Calculated properties

crystal & space group & system & observed & method & remark & result \\
\hline
rhombohedral PbSi$_4$C$_4$Sn & R3m & - & - & DFT-LDA & doubtful: it includes the strain energy of another functional's geometry & formation enthalpy -0.1 eV atom⁻¹ \\
BiSbSe$_2$Te & - & two-dimensional (2D) nanosheet & - & GGA-PBE & - & calculated E$_g$ 0.8 eV \\
trigonal BeGeSb$_2$ & P3m1 & - & - & HSE06 hybrid DFT & - & calculated E$_g$ 0.0 eV \\
cobalt pentlandite (Co$_9$S$_8$) & - & +1% biaxial strain in the (001) plane & - & GGA-PBEsol & - & density of electronic states g(E) within roughly 0.4 eV on either side of the Fermi level 0.413 states/eV per atom; energy difference ΔE with respect to the unstrained lattice 2.179 meV atom⁻¹; avg. in-plane stress (+ = tension) 2.763 GPa \\
Sn4Ge3Si3 & Imm2 & +0.75% uniaxial strain along [001] & - & PET-OMAD-S (machine-learned potential) & - & average volume per atom 26 A^3/atom \\
rock-salt VO & Fm-3m & on the lattice of VN & - & GGA-PBEsol & - & magnetization M 0.0 Bohr magnetons per atom \\
tetragonal In$_5$P$_4$As & I-4m2 & +1.5% biaxial strain in the (001) plane, other dimensions held & - & PBE+D4 & - & energy difference ΔE with respect to the unstrained lattice 5.023 meV atom⁻¹; avg. in-plane stress (+ = tension) 1.938 GPa \\
spinel ZnIn$_2$O$_4$ & Fd-3m & - & - & GGA-PBEsol & - & calculated E$_g$ 1.1 eV \\
MoVS2Se2 & P-6m2 & - & - & optB88-vdW & - & magnetization M 0.1 Bohr magnetons per atom \\
trigonal Au$_2$ClI & P3m1 & - & - & GGA-PBEsol & - & average volume per atom 29 A^3/atom \\
orthorhombic ZrHfO$_4$ & Cmmm & - & - & GGA-PBE & - & calculated E$_g$ 3.5 eV \\
C36 NbCo$_2$ & - & +2.4% uniaxial strain along [1-100], other dimensions held & - & r2SCAN meta-GGA & - & avg. NN distance r$_{NN}$ 2.490 Å; shortest Co nearest-neighbour distance 2.335 Å; longest center-to-vertex distance in the Co coordination polyhedron 2.422 Å \\
rock-salt PbSe & - & - & band gap 0.27 eV (cubic, 300 K) & PBE0 & - & calculated E$_g$ 1.4 eV \\
MoSSe & P-6m2 & - & - & PBE+D3(BJ) & - & average volume per atom 18 A^3/atom \\
rhombohedral Co$_3$RuGeSi$_3$ & R3 & - & - & PW91 & doubtful: it includes the strain energy of another functional's geometry & formation enthalpy -0.4 eV atom⁻¹ \\
Sr2Fe2OS2F2 & I4/mmm & +1% uniaxial strain along [100] & unstrained Sr2Fe2OS2F2 (I4/mmm): volume 16.32 Å³/atom (293 K, diffraction) & GGA-PBE & - & average volume per atom 17 A^3/atom \\
cubic CaMg$_7$Ge$_4$ & P-43m & on the lattice of CaMg7Si4 & - & GGA-PBE & without LO-TO splitting & highest-frequency Γ mode without LO–TO splitting 312 cm-1 \\
orthorhombic TiVO$_4$ & Cmmm & +0.75% biaxial strain in the (100) plane & - & PET-OMat-S (machine-learned potential) & - & energy difference ΔE with respect to the unstrained lattice 2.002 meV atom⁻¹; avg. in-plane stress (+ = tension) 3.995 GPa \\
3R-MoS2 & R3m & - & MoS2 (2H, P63/mmc): hole mass 0.8 m_e (in the basal plane, 20 K, ARPES) & rev-vdW-DF2 & - & m$_h$* (harmonic average over directions) 0.759 mₑ \\
monoclinic Cd$_6$Se$_5$Te & Cm & +1.5% biaxial strain in the (010) plane & - & r2SCAN meta-GGA & - & average volume per atom 30 A^3/atom \\
AlCl3 & C2/m & -0.75% biaxial strain in the (001) plane & - & PBE+D3 & - & calculated E$_g$ 5.1 eV \\
Cd2BeS2Se & Imm2 & - & - & GGA-PBE & - & ρ 4.573 g/cc; avg. NN distance r$_{NN}$ 2.394 Å; unit cell dimension a 3.905 Å; b-axis length 3.967 Å; c-axis lattice parameter 17.67 Å; average Be-site bond length (4 nearest neighbors) 2.262 Å \\
monoclinic Al$_2$GeSiO$_7$ & Cm & - & - & GGA-PBEsol & - & ρ 3.833 g/cc; avg. NN distance r$_{NN}$ 1.705 Å; unit cell dimension a 6.355 Å; b-axis length 7.837 Å; c-axis lattice parameter 4.924 Å; cell angle beta (conventional cell) 109.6 deg \\
cubic Zr$_3$TiSe$_8$ & P-43m & - & - & MACE-MPA-0 (machine-learned potential) & - & lowest optical-branch frequency at the BZ center (negative for an imaginary mode) 47.96 cm-1 \\
HfTa3C4 & Pm-3m & - & - & GGA-PBE & - & density of electronic states g(E) within roughly 0.2 eV on either side of the Fermi level 0.286 states/eV per atom; G$_H$ 223.1 GPa; VRH-averaged elastic modulus E 537.4 GPa; second-order elastic constant C$_{11}$ 688.0 GPa; second-order elastic constant C$_{12}$ 110.6 GPa; second-order elastic constant C$_{44}$ 187.5 GPa \\
vacancy-ordered double perovskite caesium hexachloroplatinate & - & (001) plane strained biaxially by +0.75% & - & WC & doubtful & m$_h$* (harmonic average over directions) 3.308 mₑ \\
trigonal Hf$_2$TiSe$_6$ & P-3m1 & +0.8% biaxial strain in the (11-20) plane & - & GGA-PBEsol & doubtful & density of electronic states g(E) within roughly 0.2 eV on either side of the Fermi level 0.151 states/eV per atom \\
SnSi2O6 & C222 & +1.5% biaxial strain in the (001) plane & - & HSE06@PBE & - & calculated E$_g$ 5.2 eV \\
La3AlO6 & P3m1 & - & - & SevenNet-l3i5 (machine-learned potential) & - & average volume per atom 15 A^3/atom \\
VOCl & - & sheet & - & r2SCAN meta-GGA & - & E$_{vac}$ − E$_{VBM}$ 5.6 eV \\
tetragonal Pt$_2$CuAl & P4/mmm & -1% biaxial strain in the (100) plane & - & GGA-PBE & - & c-axis lattice parameter 3.496 Å; ρ 14.28 g/cc; avg. NN distance r$_{NN}$ 2.641 Å; shortest Al nearest-neighbour distance 2.641 Å; longest center-to-vertex distance in the Al coordination polyhedron 2.827 Å; out-of-plane strain ε$_⊥$ for the (100) orientation 1.009 % \\
CaZn2 & P6/mmm & +1% biaxial strain in the (0001) plane & - & GGA-PBE & - & calculated E$_g$ 0.0 eV \\